First-principles data

Compound; Symmetry; System; Functional; Remark; E_vac − E_CBM [eV]; experiment
tellurium(IV) oxide (1 0 1); #96; 8.1 Å thick film; PBEsol; -; 3.76; -
rock-salt SnSe; Fm-3m; (110) surface, 8.4 Å film; SCAN; -; 3.84; SnSe (orthorhombic (GeS-type, Pnma)): electron affinity 4.03 eV ((100) face, photoemission plus optical absorption)
CuPt-ordered InAlP2; R3m; (11-20) surface, 4.0 Å film; PBE+D3(BJ); -; 3.67; -
H2CdO2; -; atomically thin sheet; RPBE; -; 1.37; -
GeCrTe3; -; vanadium replacing Cr in a sheet, 25% V substitution; PBE; -; 4.92; -
SrZnPF (1 0 0); #129; 4.0 Å thick film; vdW-DF2; -; 3.02; -
ordered Ge0.5Si0.5O2 (1 0 0); #31; 5.6 Å thick film; HSE06@PBE; -; 4.80; -
stannous sulfide (0 1 0); #62; 8.0 Å thick film; r2SCAN; -; 3.95; SnS (Pnma): electron affinity 3.65 eV (single crystal, 300 K, XPS and IPES)
Cd2SSe; R3m; (11-20) surface, 4.2 Å film; PBEsol; -; 3.84; -
WMo3S8; Pm; sheet, 1 layer; PBE; -; 3.98; -
CsGeBr2Cl; Cm; (010) surface, 8.0 Å film; HSE06@PBE; -; 2.49; -
ordered InSe0.5S0.5; #186; atomically thin sheet, 1-layer-thick film; PBE+D3(BJ); doubtful; 4.58; -
Cs4CdAsP (11-20); #160; 12.4 Å thick film; r2SCAN; -; 1.52; -
ordered In0.5Ga0.5P0.5As0.5 (11-20); #160; 10.4 Å thick film; PBE; -; 4.08; -
ordered HgS0.5Se0.5 (11-20); #156; 8.7 Å thick film; PBEsol; -; 4.80; -
SnGeSi4 (1 0 0); #44; H-passivated thin film, t = 8.1 Å; MS2; -; 3.45; -